First-principles data

tetragonal ScBSe₃ (space group I-4m2), substitutional cobalt impurity at the boron site (Co_B), at a (001) biaxial strain of -1.5% (ordered structure's axes), site fraction 1/5
functional: LDA
remark: doubtful: it includes the strain energy of another functional's geometry
substitution energy: -0.3 eV

Si₃H, sheet
functional: PBE
lattice constant a: 3.872 Å
height between the outermost atoms: 10.06 Å

rhombohedral PbCdS₂(10-10) slab (space group R-3m), film thickness 3.5 Å
functional: PBE+D3(BJ)
theoretical band gap: 0.6 eV

BaCd2P2 (space group P-3m1), (10-11) surface, 6.9 Å film
functional: PBE+D4
theoretical band gap: 1.0 eV
experiment: bulk BaCd2P2 (P-3m1): band gap 1.46 eV (powder, photoluminescence)

tetragonal InP (space group I-4m2), substitutional zinc impurity at the indium site (Zn_In), +2% (001) epitaxial strain, dopant fraction 1/16
functional: PBE+D3
remark: doubtful: it includes the strain energy of another functional's geometry
substitution energy: 0.4 eV

hexagonal NbW₃Se₈ (space group P-6m2), neutral tungsten-on-selenium antisite (W_Se) (site 2 of 4), supercell of 36 atoms
functional: optB88-vdW
density of states within about 0.4 eV of the Fermi level: 0.327 states/eV per atom

Ni4GeSi (space group Pmn21), (100) surface, 3.7 Å film
functional: PET-MAD-S 1.6 (machine-learned potential)
surface energy: 1.9 J/m²

Cs2H6SnO6 (space group R-3)
functional: PBE
formation energy: -1.3 eV per atom